With MACE-MPA-0+D3(BJ) (machine-learned potential), we obtain for ZnScAlO4 (R3m) (remark: without LO-TO splitting) a highest optical phonon frequency at Γ of 751 cm^-1.

Calculations on a sheet of HfNBr (+2% biaxial strain in its plane) with PET-OMat-S+D3(BJ) (machine-learned potential) (remark: without LO-TO splitting) yield a highest optical phonon frequency at Γ of 627 cm^-1.

With SevenNet-l3i5 (machine-learned potential), we obtain for indium gallium aluminum nitride (InGa3Al2N6) (Pm) (remark: without LO-TO splitting) a highest optical phonon frequency at Γ of 719 cm^-1.

Calculations on cubic niobium monocarbide (+1.6% biaxial strain in the (001) plane) with DFT (PBE) (remark: without LO-TO splitting) yield a highest optical phonon frequency at Γ of 533 cm^-1. In the lab, unstrained NbC (Fm-3m) shows a zone-centre TO phonon of 17 THz (zone-centre optical mode, TO and LO not distinguished).

With MACE-MPA-0 (machine-learned potential), we obtain for Ni3AlBi intermetallic (P-6m2) (remark: without LO-TO splitting) a highest optical phonon frequency at Γ of 287 cm^-1.

Calculations on TiHfCN (P4/mmm) (-0.8% uniaxial strain along [001]) with DFT (PBEsol) (remark: without LO-TO splitting) yield a highest optical phonon frequency at Γ of 622 cm^-1.

Calculations on antiperovskite Cr3GaN with DFT (PBEsol) (remark: without LO-TO splitting) yield a highest optical phonon frequency at Γ of 685 cm^-1.

Calculations on a nanosheet of WSSe (+1.5% biaxial strain in its plane) with WC (remark: without LO-TO splitting) yield a highest optical phonon frequency at Γ of 407 cm^-1.

Calculations on Pb3ZnSe4 (R-3m) with PET-MAD-S 1.6 (machine-learned potential) (remark: without LO-TO splitting) yield a highest optical phonon frequency at Γ of 171 cm^-1.

Calculations on cadmium zinc oxide (CdZnO2) (P-4m2) (+1.2% biaxial strain in the (001) plane) with DFT (PBEsol) (remark: without LO-TO splitting) yield a highest optical phonon frequency at Γ of 485 cm^-1.

Calculations on CuIn2 intermetallic (P-3m1) (at 1 GPa) with DFT (PBEsol) (remark: without LO-TO splitting) yield a highest optical phonon frequency at Γ of 185 cm^-1.

Calculations on VZn3 intermetallic (Pm-3m) (-3% biaxial strain in the (001) plane) with SevenNet-0 (machine-learned potential) (remark: without LO-TO splitting) yield a highest optical phonon frequency at Γ of 228 cm^-1.

Calculations on ZrTi3O8 (Cmmm) (+1.5% shear strain between [100] and [010]) with GFN1-xTB (tight binding) (remark: without LO-TO splitting) yield a highest optical phonon frequency at Γ of 683 cm^-1.

With MACE-MPA-0 (machine-learned potential), we obtain for TiNbCo3Al3 intermetallic (R-3m) (remark: without LO-TO splitting) a highest optical phonon frequency at Γ of 407 cm^-1.

Calculations on scandium yttrium aluminum nitride (Sc2YAlN4) (P4/mmm) with PET-OMAD-S (machine-learned potential) (remark: without LO-TO splitting) yield a highest optical phonon frequency at Γ of 776 cm^-1.

With DFT (PBEsol), we obtain for yttrium aluminum nitride (YAlN2) (I41/amd) (remark: without LO-TO splitting) a highest optical phonon frequency at Γ of 634 cm^-1.

Calculations on tin lead telluride (SnPbTe2) (P4/nmm) with DFT-LDA (remark: without LO-TO splitting) yield a highest optical phonon frequency at Γ of 104 cm^-1. As measured, Pb0.5Sn0.5Te (alloy, cubic rocksalt, Fm-3m) has a highest zone-centre phonon of 41.13 cm⁻¹ (300 K, inelastic neutron scattering).

Calculations on AlPO4 (aluminium phosphate) (I-4) (-0.75% biaxial strain in the (001) plane) with MACE-MPA-0 (machine-learned potential) (remark: without LO-TO splitting) yield a highest optical phonon frequency at Γ of 1081 cm^-1.

Calculations on Ga2PSb (P-4m2) (on the lattice of In2PSb) with DFT-LDA (remark: without LO-TO splitting) yield a highest optical phonon frequency at Γ of 248 cm^-1.

Calculations on magnesium zinc tin oxide (MgZnSn2O6) (Cm) with rigid-ion Morse (force field) (remark: without LO-TO splitting) yield a highest optical phonon frequency at Γ of 763 cm^-1.

With optB88-vdW, we obtain for PbSiGe2 (P-4m2) (remark: without LO-TO splitting) a highest optical phonon frequency at Γ of 339 cm^-1.

Calculations on a nanosheet of niobium rhenium sulfide (NbReS4) (+1.2% biaxial strain in its plane) with SevenNet-0 (machine-learned potential) (remark: without LO-TO splitting) yield a highest optical phonon frequency at Γ of 382 cm^-1.

Calculations on lead cadmium telluride (Pb2CdTe3) (P-3m1) with MACE-MPA-0 (machine-learned potential) (remark: without LO-TO splitting) yield a highest optical phonon frequency at Γ of 125 cm^-1.

Calculations on ZnGeN2 (zinc germanium nitride) (P3m1) (+0.8% uniaxial strain along [11-20]) with DFT-LDA (remark: without LO-TO splitting) yield a highest optical phonon frequency at Γ of 784 cm^-1. In the lab, unstrained ZnGeN2 (Pna21) shows a highest zone-centre phonon of 785.9 cm⁻¹ (single crystal, polarized micro-Raman).